First-principles data

## Zr3NbIn2C2 (P3m1)
N12 results
atomic volume: 17.1 A^3/atom

## TiCu2 (Cmcm), -0.75% uniaxial deformation along [001]
PBEsol results
atomic volume: 12.8 A^3/atom

## Pt2Ni3Pb4 (P3m1)
AM05 results
atomic volume: 18.9 A^3/atom

## Sr3Au6Zn3AlGa2 (F222), -0.5% equibiaxial strain in (010)
r²SCAN results
atomic volume: 21.5 A^3/atom

## Sc3Au2Al4 (C2/m)
PBEsol+D3(BJ)-ATM results
atomic volume: 17.3 A^3/atom

## K2Li2HfTe4 (C2/m)
HSE06 results
atomic volume: 30.1 A^3/atom

## CdZnTe2 (Pna21), -3.6% uniaxial strain along [001]
PET-OMat-S (machine-learned potential) results
atomic volume: 32.2 A^3/atom

## AgNCO (P-1)
r²SCAN+D3(BJ) results
atomic volume: 14.8 A^3/atom

## SrPt4Sn (F-43m)
PET-OMAD-S (machine-learned potential) results
atomic volume: 18.6 A^3/atom

## ordered LiAlSe0.5Te1.5 (C2)
LDA results
atomic volume: 27.0 A^3/atom

## CsAuC2 (P42/mmc)
r²SCAN results
atomic volume: 29.8 A^3/atom

## TeO3 (P-421c)
r²SCAN+D3(BJ) results
atomic volume: 11.9 A^3/atom
experiment: TeO3 (R-3c): volume 11.27 Å³/atom (diffraction)

## post-perovskite MgGeO3 (Cmcm)
r²SCAN results
atomic volume: 9.1 A^3/atom
experiment: MgGeO3 (C2/c): volume 10.88 Å³/atom (293 K, diffraction)

## CuZnGaSe3 (P1), Cm-type order, 71% pairs of dissimilar atoms
r²SCAN results
atomic volume: 22.2 A^3/atom

## SrYAuSe3 (Cmcm)
PBEsol results
atomic volume: 24.5 A^3/atom

## Cr3Fe2Ni2 (Imm2), P = 15 GPa
PET-OMat-S (machine-learned potential) results
atomic volume: 10.4 A^3/atom

## PbGe3SSe3 (Cm), -2.25% uniaxial deformation along [010]
r²SCAN results
atomic volume: 24.9 A^3/atom

## LuNiC2 (P4/nmm)
HSE06 results
atomic volume: 10.9 A^3/atom

## LaY2B6 (R-3m), +3% equibiaxial strain in (0001)
PBEsol results
atomic volume: 13.0 A^3/atom

## chlorothiazide (C7H6ClN3O4S2) (P1)
HSE06+D3 results
atomic volume: 11.4 A^3/atom
experiment: volume 11.34 Å³/atom (130 K, diffraction)

## Na2OsCl6 (R-3), -0.5% equibiaxial strain in (0001)
r²SCAN+rVV10 results
remark: doubtful
atomic volume: 23.3 A^3/atom

## SrLaCuS3 (Cmcm)
r²SCAN results
atomic volume: 23.8 A^3/atom

## Ti2Pt3 (Cmcm), +0.8% uniaxial deformation along [001]
MEAM (force field) results
atomic volume: 15.6 A^3/atom

## caesium hexafluorogermanate (Cs2GeF6) (Fm-3m)
LDA results
atomic volume: 17.0 A^3/atom
experiment: volume 20.18 Å³/atom (diffraction)

## La2ScInO6 (P21/c), P = 3 GPa
r²SCAN results
atomic volume: 13.5 A^3/atom

## Ag2CaSiS4 (Pmn21), +1.5% biaxial strain in the (001) plane
PBEsol results
atomic volume: 22.5 A^3/atom

## ordered GaSb0.5P0.5 (Pmc21)
PBEsol results
atomic volume: 24.0 A^3/atom

## Ni5Cu2 (Immm)
PBEsol results
atomic volume: 10.6 A^3/atom

## Ga5Al2N7 (Imm2), Imm2-type order, 29% pairs of dissimilar atoms
GFN1-xTB (tight binding) results
atomic volume: 12.8 A^3/atom

## ordered Hf0.5Ti0.5Rh3 (P4/mmm), -1.2% equibiaxial strain in (001)
PBEsol results
atomic volume: 14.1 A^3/atom

## LaKSeTe (R3m)
r²SCAN results
atomic volume: 35.7 A^3/atom

## IrCo3Ni4Ge4 (P3m1)
MACE-MPA-0 (machine-learned potential) results
atomic volume: 12.3 A^3/atom